DFT results

Q: What does r2SCAN meta-GGA give for the (2-1-11) surface of Mn6Sc2S9 in P-31m?
A: The surface energy is 0.55 J/m2.

Task: estimate the r2SCAN meta-GGA result for lithium cyanamide (Li₂CN₂) in I4/mmm, #139.
Answer: volume 11.7 Å³/atom
Experiment gives it a volume of 11.78 Å³/atom (diffraction).

Q: What does HSE06 hybrid DFT give for MgCo2V2O8 in C2/m (temperature: 300)?
A: The share of the heat-carrying phonons' scattering that is by four-phonon collisions at 300 K by the Boltzmann equation in HSE06 is 5.4 % and the free path beyond which half of the heat is carried at 300 K by the Boltzmann equation in HSE06 is 25.0 nm.

Q: What does r2SCAN meta-GGA give for ThPo₇O₁₆ in Fm-3m, #225?
A: The bulk modulus is 185 GPa.

Q: What does HSE06 hybrid DFT give for ordered Gd₂W₂.₂₅Mo₀.₇₅O₁₂ in R3, #146?
A: The static dielectric constant is 6.2.

Q: What does r2SCAN meta-GGA give for WTc3 in P42/mmc?
A: The density is 13.34 g/cm³, the energy above competing phases is 102 meV/atom, the cohesive energy is 6.58 eV/atom and the states at Fermi level is 0.98 per eV per atom.

Q: What does r2SCAN meta-GGA give for the ReAlSi (001) surface in I4mm, #107 (remark: may be polar)?
A: The surface energy is 2.53 J/m2.

Task: estimate the r2SCAN+rVV10 result for BaB2Se6 in Cmce.
Answer: formation energy -0.69 eV/atom

Task: estimate the r2SCAN+U, of the electrons alone, at long wavelengths result for orthorhombic tungsten(VI) oxide in Pbcn, #60.
Answer: birefringence 0.270 and refractive index 2.283
Experimentally, WO3 (P21/c) has a size of the birefringence of 0.42 (single crystal, 298 K, maximum birefringence, modified Chaulnes method) and a refractive index of 2.5 (single crystal, 298 K, mean of principal indices, modified Chaulnes method).

Q: What does r2SCAN+rVV10 give for the In₅SnO₈ (100) surface in F-43m, #216?
A: The surface energy is 0.79 J/m2.

Task: estimate the r2SCAN+rVV10 result for Ga₄As₄H₄ICl₃ in Pm, #6.
Answer: calculated Kane energy of the transition across the least direct gap 0.81 eV

Q: What does r2SCAN meta-GGA give for LuHfPt₂Sn₂ in I-42d, #122?
A: The shear modulus is 51 GPa and the Young's modulus is 135 GPa.

Q: What does DFT (PBEsol) give for the (10-12) surface of Ti3SiB4 in P-6m2?
A: The surface energy is 3.10 J/m2.

Task: estimate the r2SCAN meta-GGA result for WRe₂C in P3m1, #156.
Answer: calculated band gap 0.00 eV

Task: estimate the r2SCAN+rVV10, from the optical spectrum result for Mg₂PdAgGeSb in I2₁2₁2₁, #24.
Answer: plasma energy of the free electrons 4.87 eV

Q: What does phonons alone in r2SCAN, at 300 K give for Na₃Be₃GeAs₂ in P-62m, #189 (spin-orbit: if heavy)?
A: The phonon-limited resistivity at 300 K is 55.63 μΩ cm and the mean free path of electrons at 300 K in r2SCAN, with any correction for spin-orbit coupling is 5.5 nm.

Q: What does r2SCAN meta-GGA give for Na₃Pt₂ in R-3c, #167?
A: The volume is 21.0 Å³/atom.

Task: estimate the r2SCAN meta-GGA result for Pb₂GeTa₄O₁₃ in P1, #1 (temperature: 300).
Answer: lattice thermal conductivity in r2SCAN at 300 K in the best direction 2.02 W/(m K), mean lattice thermal conductivity with one isotope of each element at 300 K by the Boltzmann equation in r2SCAN 1.77 W/(m K), share of the heat-carrying phonons' scattering that is by four-phonon collisions at 300 K by the Boltzmann equation in r2SCAN 10.8 %, free path beyond which half of the heat is carried at 300 K by the Boltzmann equation in r2SCAN 4.7 nm, lattice thermal conductivity along a at 300 K by the Boltzmann equation in r2SCAN 1.57 W/(m K) and lattice thermal conductivity along b at 300 K by the Boltzmann equation in r2SCAN 1.78 W/(m K)

Q: What does harmonic phonons (r2SCAN+U, with PBEsol+U's Born charges) give for Fe2O3 in C2/m (element: Fe)?
A: The lowest optical phonon at Γ (negative if imaginary) by r2SCAN+U is 111 cm⁻¹, the highest phonon at Γ without the LO shift by r2SCAN+U is 758 cm⁻¹, the lowest phonon among the waves that double the cell (negative if imaginary) by r2SCAN+U is 61 cm⁻¹, the most imaginary phonon (negative, or 0 if there is none) by r2SCAN+U is 0 cm⁻¹, the top of the phonon spectrum by r2SCAN+U is 786 cm⁻¹ and the mean phonon frequency by r2SCAN+U is 363 cm⁻¹.
In experiments on Fe2O3 (corundum-type alpha, R-3c), the highest zone-centre phonon is 610 cm⁻¹ (powder, Raman spectroscopy).

Task: estimate the r2SCAN meta-GGA result for kesterite-type copper zinc silicon selenide (temperature: 300).
Answer: lattice thermal conductivity along c at 300 K by the Boltzmann equation in r2SCAN 5.15 W/(m K)

Task: estimate the r2SCAN+rVV10 result for Na2S5 in Pnma.
Answer: formation energy -0.62 eV/atom
Experimentally, it has a formation enthalpy of -410 kJ/mol (powder, 298.15 K, experimental value quoted from the National Bureau of Standards tables).

Task: estimate the r2SCAN+rVV10 result for Cs₇Tl₆In₅ in R3c, #161.
Answer: volume 48.0 Å³/atom

Task: estimate the r2SCAN+rVV10 result for CrVO₂(OH)₂ in Pm, #6.
Answer: largest atomic moment 2.37 μB, magnetisation 0.00 T and lead of parallel spins over the best other order -12 meV per magnetic atom

Q: What does r2SCAN+rVV10 give for Si₄TeS₂ in Pmn2₁, #31?
A: The shear modulus is 19 GPa and the Young's modulus is 46 GPa.